Sr3Sc(BO3)3 (R-3): calculated and measured properties

Volume. Calculations give 12.18 Å³/atom with DFT (r2SCAN). Measurements give 12.20 Å³/atom (diffraction).